Simulation summary

crystal	space group	system	experiment	theory	result
Pd₂CuSn intermetallic	P4/mmm	Sn-site Bi (Bi_{Sn}), 1 in 8	-	r²SCAN	unit cell dimension a 4.035 angstrom; lattice parameter c 3.819 angstrom; mean dopant–neighbour distance over the 12 closest atoms 2.856 angstrom; atomic volume change ΔΩ/Ω0 1.186 %
ordered Mg₀.₁₂₅Cd₀.₅Zn₀.₃₇₅S	Pm	Cd-site In (In_{Cd}) (site 3 of 4), 1 in 8	-	r²SCAN	unit cell dimension a 5.628 angstrom; cell length b 3.980 angstrom; lattice parameter c 16.36 angstrom; mean dopant–neighbour distance over the 4 closest atoms 2.597 angstrom; atomic volume change ΔΩ/Ω0 0.846 %
Nb2Zn3Ga	R-3m	-	-	r²SCAN	unit cell dimension a 4.979 angstrom; lattice parameter c 12.46 angstrom
SrAuBi	F-43m	-	-	r²SCAN	unit cell dimension a 7.135 angstrom; D_calc 9.024 g/cm^3; average nearest-neighbor distance 3.090 angstrom; average bond length from Au to its 8 closest atoms 3.090 angstrom
Fe₅Co₂Ni intermetallic	I4/mmm	-	-	PBEsol	unit cell dimension a 5.613 angstrom; lattice parameter c 5.606 angstrom
palladium mercury arsenide (Pd₅HgAs)	P4/mmm	Pd-site Cu (Cu_{Pd}) (12-fold site), 1 in 20	-	r²SCAN	unit cell dimension a 4.018 angstrom; lattice parameter c 7.032 angstrom; mean dopant–neighbour distance over the 12 closest atoms 2.837 angstrom; atomic volume change ΔΩ/Ω0 -0.526 %
copper nickel phosphide (CuNiP)	F4̄3m	-	-	r²SCAN	unit cell dimension a 5.318 angstrom
L10 FeNi	P4/mmm	-	a = 2.533, c = 3.582 Å (tetrataenite, tetraauricupride type, primitive tetragonal cell, Z=1); FeNi (tetrataenite, P4/mmm): density 8.28 g/cm³	PBEsol	unit cell dimension a 2.466 angstrom; lattice parameter c 3.534 angstrom; D_calc 8.848 g/cm^3; average nearest-neighbor distance 2.466 angstrom; closest atom–atom distance 2.466 angstrom
NbRhNi intermetallic	Amm2	Nb-site Ti (Ti_{Nb}) (next to 2 Nb, 4 Ni and 6 Rh), 25% Ti	-	r²SCAN	unit cell dimension a 3.870 angstrom; cell length b 3.564 angstrom; lattice parameter c 12.03 angstrom; mean dopant–neighbour distance over the 12 closest atoms 2.721 angstrom; atomic volume change ΔΩ/Ω0 -1.459 %
sodium lanthanum iron oxide (NaLa₂FeO₆)	R3̄	Fe-site Mn (Mn_{Fe}), 1 in 4	-	r²SCAN	unit cell dimension a 5.681 angstrom; lattice parameter c 13.18 angstrom; mean dopant–neighbour distance over the 6 closest atoms 1.858 angstrom; atomic volume change ΔΩ/Ω0 0.252 %
ordered KCu₂NbTe₀.₅Se₃.₅	Cm	far pair	-	HSE06	unit cell dimension a 11.53 angstrom; cell length b 15.62 angstrom; lattice parameter c 10.32 angstrom; minimum distance between the two tellurium atoms 5.762 angstrom
rutile RuO₂	-	-	a = 4.49, c = 3.11 Å (tetragonal)	PBEsol	unit cell dimension a 4.461 angstrom; lattice parameter c 3.088 angstrom
Cs2TlTiCl6	R-3	Se substituting for Cl, 1 in 18	-	r²SCAN	unit cell dimension a 7.699 angstrom; lattice parameter c 18.93 angstrom; avg. dopant–NN distance 2.297 angstrom; atomic volume change ΔΩ/Ω0 -0.177 %
PtCu	Pmc21	Au substituting for Pt (next to 9 Cu and 3 Pt), 1 in 12	-	r²SCAN	unit cell dimension a 3.795 angstrom; cell length b 8.043 angstrom; lattice parameter c 5.350 angstrom; mean dopant–neighbour distance over the 12 closest atoms 2.693 angstrom; atomic volume change ΔΩ/Ω0 0.616 %
Hf₂TiS₅Se	-	free-standing 2D crystal	-	r²SCAN	unit cell dimension a 3.605 angstrom; cell length b 18.70 angstrom; thickness between the outermost atoms 3.047 angstrom
TiCr₂ intermetallic	Fd3̄m	Ti-site Li (Li_{Ti}), 1 in 8	-	r²SCAN	unit cell dimension a 6.813 angstrom; mean dopant–neighbour distance over the 16 closest atoms 2.858 angstrom; atomic volume change ΔΩ/Ω0 -0.462 %
Ni₂Cu₇ intermetallic	P3̄1m	-	-	r²SCAN	unit cell dimension a 4.341 angstrom; lattice parameter c 6.151 angstrom; D_calc 9.301 g/cm^3; average nearest-neighbor distance 2.499 angstrom; closest atom–atom distance 2.498 angstrom
niobium molybdenum ruthenium carbide (NbMoRuC)	P6̄m2	-	-	r²SCAN	unit cell dimension a 3.025 angstrom; lattice parameter c 13.44 angstrom; D_calc 9.415 g/cm^3; average nearest-neighbor distance 2.283 angstrom; closest atom–atom distance 2.106 angstrom
ordered AgInSe₀.₅Te₁.₅	C2	-	-	r²SCAN	unit cell dimension a 14.06 angstrom; cell length b 6.451 angstrom; lattice parameter c 6.409 angstrom
Ag₂HgGeTe₄	I4̄	Ag-site Co (Co_{Ag}) (site 1 of 2), 1 in 8	-	r²SCAN	unit cell dimension a 6.409 angstrom; lattice parameter c 12.47 angstrom; atomic volume change ΔΩ/Ω0 -1.055 %
α-MgAgSb	-	-	a = 9.176, c = 12.696 Å (295 K, powder XRD)	PBEsol	unit cell dimension a 9.145 angstrom; lattice parameter c 12.56 angstrom
MnGaAl intermetallic	Amm2	-	-	r²SCAN	unit cell dimension a 4.305 angstrom; cell length b 5.259 angstrom; lattice parameter c 8.606 angstrom
LaY3Ag2	P4/mmm	Ca substituting for Y (8-fold site), 1 in 12	-	r²SCAN	unit cell dimension a 3.633 angstrom; lattice parameter c 12.70 angstrom; mean dopant–neighbour distance over the 8 closest atoms 3.232 angstrom; atomic volume change ΔΩ/Ω0 0.459 %
CaCu₂GeS₄	I4̄2m	-	-	r²SCAN	unit cell dimension a 5.885 angstrom; lattice parameter c 9.429 angstrom
gold silver fluoride (AuAgF₆)	P312	F-site O (O_{F}), 1 in 18	-	HSE06	unit cell dimension a 5.350 angstrom; lattice parameter c 5.138 angstrom; avg. dopant–NN distance 1.919 angstrom; atomic volume change ΔΩ/Ω0 -2.719 %
B20 RuGe	-	Ru-site Ir (Ir_{Ru}), 1 in 16	-	r²SCAN	unit cell dimension a 4.860 angstrom; mean dopant–neighbour distance over the 13 closest atoms 2.794 angstrom; atomic volume change ΔΩ/Ω0 0.354 %
lanthanum iridium phosphide (La₃Ir₄P₄)	Immm	Ir-site Au (Au_{Ir}) (4-fold site), 1 in 12	-	r²SCAN	unit cell dimension a 4.138 angstrom; cell length b 4.138 angstrom; lattice parameter c 24.36 angstrom; mean dopant–neighbour distance over the 4 closest atoms 2.610 angstrom; atomic volume change ΔΩ/Ω0 1.264 %
rock-salt ScS	-	Sc-site Ba (Ba_{Sc}), 1 in 16	-	PBEsol	unit cell dimension a 5.228 angstrom; mean dopant–neighbour distance over the 6 closest atoms 2.794 angstrom; atomic volume change ΔΩ/Ω0 4.774 %
CaAg₂GeS₄	I222	-	-	r²SCAN	unit cell dimension a 6.845 angstrom; cell length b 7.150 angstrom; lattice parameter c 7.156 angstrom; D_calc 4.331 g/cm^3; average nearest-neighbor distance 2.377 angstrom; closest atom–atom distance 2.221 angstrom
ZrGeSeTe₃	Cmc2₁	Se-site P (P_{Se}), 1 in 6	-	r2SCAN+D3(BJ)	unit cell dimension a 3.914 angstrom; cell length b 16.95 angstrom; lattice parameter c 10.47 angstrom; mean dopant–neighbour distance over the 3 closest atoms 2.521 angstrom; atomic volume change ΔΩ/Ω0 -0.776 %
In₂Al₂N₃Sb	Pm	-	-	r²SCAN	unit cell dimension a 6.357 angstrom; cell length b 3.529 angstrom; lattice parameter c 11.86 angstrom
CaTi2O4-type MgAl₂O₄	-	O-site Se (Se_{O}) (next to 2 Al and 2 Mg), 1 in 40	-	HSE06	unit cell dimension a 2.787 angstrom; cell length b 9.227 angstrom; lattice parameter c 9.553 angstrom; mean dopant–neighbour distance over the 4 closest atoms 2.265 angstrom; atomic volume change ΔΩ/Ω0 3.363 %